diplatinum silicide (space group P6_3/mmc) by rSCAN => DOS near EF (about ±0.2 eV) 0.389 states/eV per atom
Co2OS (space group P-6m2) by BLYP (remark: doubtful) => DOS near EF (about ±0.2 eV) 0.812 states/eV per atom
half-Heusler MnPtSn by WC => DOS near EF (about ±0.2 eV) 0.615 states/eV per atom, ⟨vF⟩ 5.130 10⁵ m/s, spin polarization near the Fermi level -19.02 %, largest on-site spin moment 3.526 Bohr magnetons [experiment: ordered moment 3.52 μB (cubic half-Heusler, for Mn, 2 K, powder neutron diffraction)]
AuO4I (space group I-42m) by r²SCAN+D3(BJ) => DOS near EF (about ±0.2 eV) 0.156 states/eV per atom
PdNiGe2 (space group Pmc2_1), -2.25% [010] uniaxial strain by PBEsol => DOS near EF (about ±0.2 eV) 0.248 states/eV per atom, ΔE vs. the undeformed cell 2.786 meV per atom, axial stress under uniaxial loading (tensile positive) -2.537 GPa
ordered ReS0.5Se0.5Te (space group P3m1), with the lattice vectors of W2SSeTe2 by vdW-DF => DOS near EF (about ±0.2 eV) 1.008 states/eV per atom
Ti2MnFe (space group P4/mmm), (001) biaxial strain, ε = +1.5% by PBE => DOS near EF (about ±0.2 eV) 0.627 states/eV per atom, ⟨vF⟩ 3.875 10⁵ m/s, spin polarization near the Fermi level -49.07 %, largest on-site spin moment 0.780 Bohr magnetons, ΔE vs. the undeformed cell 6.957 meV per atom, average in-plane stress (tensile positive) 5.533 GPa
TiVGe2Si2 (space group F222) by PBE => DOS near EF (about ±0.2 eV) 0.348 states/eV per atom
LaGa2 (space group P6/mmm), on the lattice of LaCu2 by LDA => DOS near EF (about ±0.2 eV) 0.611 states/eV per atom, ⟨vF⟩ 4.231 10⁵ m/s
lithium nickelate (space group C2/m) by r2SCAN (remark: doubtful) => DOS near EF (about ±0.2 eV) 0.114 states/eV per atom, spin polarization near the Fermi level 100 %
TiV4Mo (space group F-43m), +1.6% uniaxial strain along [001], other dimensions held by PBEsol => DOS near EF (about ±0.2 eV) 1.367 states/eV per atom, ΔE vs. the undeformed cell 2.517 meV per atom, axial stress under uniaxial loading (tensile positive) 3.810 GPa
TiSeTe (space group P-3m1), -1% biaxial strain in the (0001) plane by LDA => DOS near EF (about ±0.2 eV) 0.598 states/eV per atom, ΔE vs. the undeformed cell 1.754 meV per atom, average in-plane stress (tensile positive) -0.988 GPa